First-principles data

According to PBE, a Ga-on-Sn substitution in HfSnS₄ (I4̄) (1 of 5 replaced) has a total spin moment per cell of 1 μ_B and a maximum site-projected spin moment of 0.079 μ_B. According to LDA, Cs2NbSbO6 (Fm-3m) has a bulk modulus of 176 GPa. According to r2SCAN, Mg₇Ge₇CN₁₃ (R3) has a maximum site-projected spin moment of 0.273 μ_B. According to PBEsol, a 2D slab of Hf₂ZrSe₄S₂ has a ⟨d_NN⟩ of 2.584 Å, a thickness between the outermost atoms of 3.193 Å, an a-axis length of 6.378 Å, a lattice parameter b of 11.04 Å, a mean interatomic distance between selenium and its 3 nearest neighbouring atoms of 2.666 Å and a mean interatomic distance between sulfur and its 3 nearest neighbouring atoms of 2.530 Å. According to PBE, a neutral H vacancy defect (2-fold site) in K₂PdH₄ (I4/mmm) (35-site supercell, all Δμ = 0 relative to the elemental phases) (remark: doubtful: it includes the strain energy of another functional's geometry) has a defect formation energy of 0.2 eV. At the PBE level, TaNbC₂ (C2/m) shows a minimum atomic pair distance r_min of 2.226 Å. As measured, CuZn (Pm-3m) has a volume of 12.77 Å³/atom (diffraction). According to MACE-MPA-0 (machine-learned potential), CuZn (R3̄m) has a mean atomic volume of 13 Å^3/atom. When Mn2AlB2 (Cmmm) is measured, the volume is 9.35 Å³/atom (diffraction). According to PBEsol, Mn₂AlB₂ MAB phase has a mean atomic volume of 9 Å^3/atom. At the PET-OMat-S (machine-learned potential) level, Ge₃C (P3m1) shows a mean atomic volume of 18 Å^3/atom. According to LDA+U, a 2D slab of NiO₈Cl₂ (R3̄) (2 layers thick) has an ionization potential of 8.7 eV. According to r2SCAN+D3(BJ), a 2D slab of Sn₂GeSe₆ (C2/m) (1 monolayer) has a conduction-band effective mass of 0.33 m_0. According to PBE0@PBE, a (001)-oriented AlTaO₄ surface (C2/m) (6.2 Å thick) has an EA of 1.5 eV.